Formula	Symmetry	Theory	Mean atomic volume [Å3/atom]	lab value
Mn₁₃Ge₂I₂₄	P1, #1	r2SCAN+U+rVV10	33.6	-
Rh₈CdZn₇Sb₈	Fm-3m, #225	r2SCAN+rVV10	18.7	-
LaTeBr	Pnma, #62	r2SCAN+rVV10	35.9	-
Bi₂MoO₆	C2, #5	r2SCAN+D4	14.9	Bi2MoO6 (Pca21): volume 13.59 Å³/atom (diffraction)
HfGe	Cmcm, #63	DFT (r2SCAN)	18.1	-
WBe₃	P-3m1, #164	DFT (r2SCAN)	9.9	-
LaHfN₂	P6₃/mmc, #194	DFT (r2SCAN)	14.6	-
Lu₂Cr₃O₁₂	Pbcn, #60	DFT (r2SCAN)	17.8	-
In3RhS6	Fdd2	rev-vdW-DF2	22.0	-
Ba₇Sr₆Hg(O₂)₁₄	P1, #1	DFT (r2SCAN)	15.6	-
Ba₁₄AcBi₆In₆PaO₄₂	R-3, #148	r2SCANh	15.5	-
Ca3(BO3)2	R-3c	DFT (r2SCAN)	11.5	volume 11.60 Å³/atom (diffraction)
cobalt(III) oxide (Co₂O₃)	Pbcn, #60	r2SCAN+U	8.2	-
gallium selenide (GaSe)	P-62c, #190	r2SCAN+rVV10	25.4	GaSe (P63/mmc): volume 24.13 Å³/atom (diffraction)
CdInCl₃	Pnma, #62	r2SCAN+rVV10	25.7	-
LiCa₃NiO₆	R-3c, #167	DFT (r2SCAN)	11.1	-
Ti₅Re₃Pt	P3m1, #156	DFT (LDA)	14.5	-
Co₄ZnAl₃	Im-3m, #229	DFT (r2SCAN)	11.3	-
Rb₃TlCu₂Nb₂O₂Te₆	P-1, #2	DFT (r2SCAN)	33.5	-
Ba₂Zr₇O₁₆	P-31c, #163	DFT (r2SCAN)	13.2	-
BaB₃₈N₃₈	P-1, #2	r2SCAN+rVV10	11.6	-
K₂HgTe	Fm-3m, #225	r2SCAN+rVV10	34.4	-
IrSiTe	Fdd2, #43	r2SCAN+rVV10	19.3	-
ScMg2Ir2	I4/mmm	DFT (r2SCAN)	16.5	-
MoS₈	P-1, #2	r2SCAN+D4	21.9	-
Ti₁₆C₅N₃	Cm, #8	DFT (r2SCAN)	12.9	-
TiNb2S6	P-3m1	r2SCAN+rVV10	19.4	-
NaTbMgHf₂B₅	P-3m1, #164	r2SCAN+rVV10	14.3	-
GdIn15Ge8Te48	P1	r2SCAN+rVV10	32.2	-
tin telluride (SnTe)	Pnma, #62	r2SCAN+rVV10	32.2	SnTe (Fm-3m): volume 31.55 Å³/atom (diffraction)
Li₂In₅As₃Te₄	Cmc2₁, #36	r2SCAN+rVV10	30.5	-
MgPd₂Ga	I4/mmm, #139	DFT (r2SCAN)	14.9	-